Simulation summary

Formula  Space group  Method  Formation energy [eV/atom]  observed
CaPd4Te2  P42/mnm  DFT (PBEsol)  -0.65  -
NaSmW2O8  I-4  r2SCAN+rVV10  -2.77  -
Zr5NCl3  P-3m1, No. 164  r2SCAN meta-GGA  -1.44  -
LaY2C6  C2/m, No. 12  r2SCAN meta-GGA  -0.34  -
Mg3Ga2Al2B8  P-3m1, No. 164  r2SCAN meta-GGA  -0.14  -
Cs3SrSiS4I  C2/c, No. 15  r2SCAN meta-GGA  -1.63  -
Li2PdH3  Cmcm, No. 63  r2SCAN meta-GGA  -0.40  -
TlIO3  R3m, No. 160  r2SCAN meta-GGA  -0.56  formation enthalpy = -267.4 kJ/mol (298.15 K, evaluated thermochemical data)
HgInPb3Bi  P-6, No. 174  DFT-LDA  0.03  -
PbPdO2  Imma  r2SCAN meta-GGA  -0.93  -
TaBeB  P-6m2  r2SCAN meta-GGA  -0.73  -
CuPdAl2O4  R-3m, No. 166  r2SCAN meta-GGA  -2.26  -
CuGe2P3  Imm2, No. 44  r2SCAN meta-GGA  -0.14  -
VBO4  C222_1, No. 20  r2SCAN+U  -2.42  -
ZnBe3Te4  I-42m, No. 121  r2SCAN+rVV10  -0.47  -
SrLaO2(O2)  Cm, No. 8  r2SCAN meta-GGA  -2.53  -